Computed values

## Ce1 O2 (I41/amd), (100) surface, 8.5 Å thin film
LDA results
ionization energy: 5.51 eV
experiment: Ce1 O2 (Fm-3m): ionisation energy = 7.6 eV (film, (100) face, photoelectron spectroscopy)

## pyrite-type ZnSe2 (Pa-3), (110) surface, 4.4 Å film
PBEsol results
ionization energy: 5.27 eV

## GaPO4 (I-4), (100) surface, 10.0 Å film
LDA results
ionization energy: 8.71 eV

## demicheleite-(I) (BiSI) (Pnma), (010) surface, 8.4 Å thin film
PBE0@PBE results
ionization energy: 7.11 eV
experiment: BiSI (Pnma): ionisation energy = 6.1 eV (approximate, BiOI contamination on sample surface)